At the r²SCAN level, UWC2 (Pnma) shows an a-axis length of 5.628 Å, a b of 3.224 Å and a unit-cell parameter c of 11.02 Å. Measurements on UWC2 (Pnma) find a = 5.614, b = 3.245, c = 10.964 Å (295 K, neutron powder diffraction, on the paper's own axes). At the r²SCAN level, a Se atom occupying a P lattice site (SeP) (site 1 of 2) in Sc4P3Te (P63/mmc, hexagonal) (1 of 18 replaced) shows an a-axis length of 3.847 Å, a unit-cell parameter c of 25.37 Å, a ⟨d⟩ from the doped site to its 6 NNs of 2.747 Å and a change in cell volume per atom of 0.286 %. At the r²SCAN level, a Ge atom occupying a Te lattice site (GeTe) in Cu2HgSnTe4 (I-42m, tetragonal) (1 of 16 replaced) (remark: doubtful: the k-mesh, or the interpolation on it, may be too coarse) shows an a-axis length of 6.205 Å and a unit-cell parameter c of 12.39 Å. According to HSE, a Ge atom occupying an As lattice site (GeAs) in K2NaInAs2 (C2/c, monoclinic) (1 of 8 replaced) has an a-axis length of 9.633 Å, a b of 15.44 Å, a unit-cell parameter c of 6.796 Å, a ⟨d⟩ from the doped site to its 4 NNs of 2.906 Å and a change in cell volume per atom of 0.903 %. According to r²SCAN, an As atom occupying a P lattice site (AsP) in Rh4SiP (R-3m, rhombohedral) (1 of 4 replaced) has an a-axis length of 3.939 Å, a unit-cell parameter c of 19.20 Å, a ⟨d⟩ from the doped site to its 8 NNs of 2.438 Å and a change in cell volume per atom of 1.301 %. At the r²SCAN level, a Ni atom occupying a Cu lattice site (NiCu) in LaYCu2 (Fm-3m, cubic) (1 of 16 replaced) shows an a-axis length of 7.112 Å, a ⟨d⟩ from the doped site to its 8 NNs of 3.032 Å and a change in cell volume per atom of -0.440 %. According to r²SCAN, Sc2Ni12P7 (P-6) has an a-axis length of 8.919 Å and a unit-cell parameter c of 3.575 Å. As measured, it has a = 9.074, c = 3.592 Å (295 K, diffraction). At the GGA-PBEsol level, a Fe atom occupying a Cr lattice site (FeCr) in EuCr2As2 (Immm, orthorhombic) (1 of 16 replaced) shows an a-axis length of 3.858 Å, a b of 3.860 Å, a unit-cell parameter c of 11.91 Å, a ⟨d⟩ from the doped site to its 8 NNs of 2.561 Å and a change in cell volume per atom of -0.357 %. At the r²SCAN level, a Mg atom occupying a Ga lattice site (MgGa) in SC16 GaAs (Pa-3, cubic) (1 of 16 replaced) shows an a-axis length of 6.973 Å, a ⟨d⟩ from the doped site to its 4 NNs of 2.593 Å and a change in cell volume per atom of 0.505 %. According to GGA-PBEsol, an Au atom occupying a Co lattice site (AuCo) (site 1 of 2) in Co2AgCu4 (R3m, rhombohedral) (with 12.5% gold) has an a-axis length of 2.584 Å, a unit-cell parameter c of 44.24 Å, a ⟨d⟩ from the doped site to its 12 NNs of 2.586 Å and a change in cell volume per atom of 1.999 %. According to r²SCAN, a S atom occupying an O lattice site (SO) in BaCuO6I (P312, trigonal) (with 4.17% sulfur) has an a-axis length of 5.189 Å, a unit-cell parameter c of 5.832 Å, a ⟨d⟩ from the doped site to its 2 NNs of 2.351 Å and a change in cell volume per atom of 2.166 %. At the r²SCAN level, an As atom occupying a Ge lattice site (AsGe) (next to 5 Ge, 2 Mo and 3 Ti) in TiMo2Ge6 (C222, orthorhombic) (1 of 24 replaced) shows an a-axis length of 4.897 Å, a b of 8.427 Å, a unit-cell parameter c of 6.664 Å, a ⟨d⟩ from the doped site to its 10 NNs of 2.746 Å and a change in cell volume per atom of 0.097 %. According to r²SCAN, an Y atom occupying a Sr lattice site (YSr) in Sr2MnCu3Ge4 (C222, orthorhombic) (1 of 6 replaced) has an a-axis length of 5.933 Å, a b of 5.941 Å, a unit-cell parameter c of 10.51 Å, a ⟨d⟩ from the doped site to its 16 NNs of 3.254 Å and a change in cell volume per atom of -1.645 %. According to r²SCAN, In2GaAl3Sb6 (Pmm2, orthorhombic) has an a-axis length of 4.448 Å, a b of 13.35 Å and a unit-cell parameter c of 6.293 Å. At the r²SCAN level, N substituting for Se in Zr5Sb3Se (P63/mcm) (1 in 4) shows an a-axis length of 8.448 Å, a unit-cell parameter c of 6.190 Å, a ⟨d⟩ from the doped site to its 6 NNs of 2.339 Å and a change in cell volume per atom of -1.353 %. According to r²SCAN, a Ge atom occupying an In lattice site (GeIn) in InGa2AlAs4 (Amm2, orthorhombic) (1 of 8 replaced) has an a-axis length of 4.082 Å, a b of 8.169 Å, a unit-cell parameter c of 11.58 Å, a ⟨d⟩ from the doped site to its 4 NNs of 2.466 Å and a change in cell volume per atom of -0.147 %. According to r²SCAN+rVV10, a Re atom occupying a Si lattice site (ReSi) in CdI2-type SiS2 (P-3m1, trigonal) (1 of 24 replaced) has an a-axis length of 3.292 Å, a unit-cell parameter c of 5.881 Å, a ⟨d⟩ from the doped site to its 6 NNs of 2.388 Å and a change in cell volume per atom of 0.516 %. According to r²SCAN, Y6As2PS3 (P-1, triclinic) has an a-axis length of 4.004 Å, a b of 7.996 Å and a unit-cell parameter c of 8.942 Å. At the r²SCAN+rVV10 level, beta-InSe (P63/mmc) shows an a-axis length of 4.021 Å and a unit-cell parameter c of 16.95 Å. In experiments on it, a = 4, c = 16.62 Å (powder, X-ray diffraction). At the HSE level, a Mo atom occupying a Ga lattice site (MoGa) in delafossite CuGaO2 (with 14.3% molybdenum) shows an a-axis length of 3.027 Å, a unit-cell parameter c of 17.14 Å, a ⟨d⟩ from the doped site to its 6 NNs of 2.102 Å and a change in cell volume per atom of 2.673 %. According to r²SCAN+D3(BJ), Pt4SSe7 (P3m1) has an a-axis length of 3.705 Å and a unit-cell parameter c of 20.94 Å. According to r²SCAN, a Hf atom occupying a Zr lattice site (HfZr) in Zr4RhGe (I422, tetragonal) (1 of 16 replaced) has an a-axis length of 6.600 Å, a unit-cell parameter c of 5.449 Å, a ⟨d⟩ from the doped site to its 15 NNs of 3.228 Å and a change in cell volume per atom of -0.189 %. At the r²SCAN level, Ni substituting for Ru (site 3 of 7) in Ru7Ir5 (P3m1) (4.76% Ni) shows an a-axis length of 2.713 Å, a unit-cell parameter c of 25.86 Å, a ⟨d⟩ from the doped site to its 12 NNs of 2.667 Å and a change in cell volume per atom of -0.478 %. According to r²SCAN, Si substituting for C (site 2 of 6) in Al4Hf2ZrC6 (R3m) (1 in 24) has an a-axis length of 3.332 Å, a unit-cell parameter c of 50.03 Å, a ⟨d⟩ from the doped site to its 5 NNs of 2.364 Å and a change in cell volume per atom of 2.839 %. According to GGA-PBEsol, Heusler ErPd2In has an a-axis length of 6.676 Å. In experiments on it, a = 6.686 Å (powder X-ray diffraction). According to GGA-PBEsol, Eu2CN2Cl2 (C2/m, monoclinic) has an a-axis length of 9.545 Å, a b of 4.112 Å, a unit-cell parameter c of 7.049 Å, a density of 5.038 g/cm^3, an average distance from each atom to its closest neighbor of 2.089 Å and an angle between the a and c axes of the conventional cell of 98.68 deg. In experiments on it, a = 9.62, b = 4.23, c = 7.222 Å (single crystal, single-crystal structure determination, on the paper's own axes). At the r²SCAN level, HfZr3WC5 (R3m, rhombohedral) shows an a-axis length of 3.263 Å and a unit-cell parameter c of 40.03 Å. At the GGA-PBEsol level, C substituting for O (next to 2 Sc and 1 Ta) in wolframite-type ScTaO4 (P2/c) (1 in 16) shows an a-axis length of 4.838 Å, a b of 5.728 Å, a unit-cell parameter c of 5.099 Å, a ⟨d⟩ from the doped site to its 3 NNs of 2.180 Å and a change in cell volume per atom of 1.970 %. According to r²SCAN, Ag substituting for Pd in MnPdO4 (P21/c) (1 in 6) has an a-axis length of 5.450 Å, a b of 4.376 Å, a unit-cell parameter c of 5.413 Å, a ⟨d⟩ from the doped site to its 6 NNs of 2.054 Å and a change in cell volume per atom of 0.861 %. According to r²SCAN, Ba2Zn4Ga3Ge (C222, orthorhombic) has an a-axis length of 6.315 Å, a b of 6.333 Å and a unit-cell parameter c of 10.95 Å. According to r²SCAN, PdCu5Zn6 (Cmmm, orthorhombic) has an a-axis length of 3.838 Å, a b of 11.55 Å, a unit-cell parameter c of 6.899 Å, a density of 8.864 g/cm^3, an average distance from each atom to its closest neighbor of 2.555 Å and a minimum distance between any two atoms of 2.548 Å. According to r²SCAN+D3(BJ), an As atom occupying a Te lattice site (AsTe) (site 4 of 4) in WMo3S4Te4 (Cm, monoclinic) (1 of 16 replaced) has an a-axis length of 27.13 Å, a b of 3.352 Å, a unit-cell parameter c of 5.786 Å, a ⟨d⟩ from the doped site to its 3 NNs of 2.544 Å and a change in cell volume per atom of -1.278 %.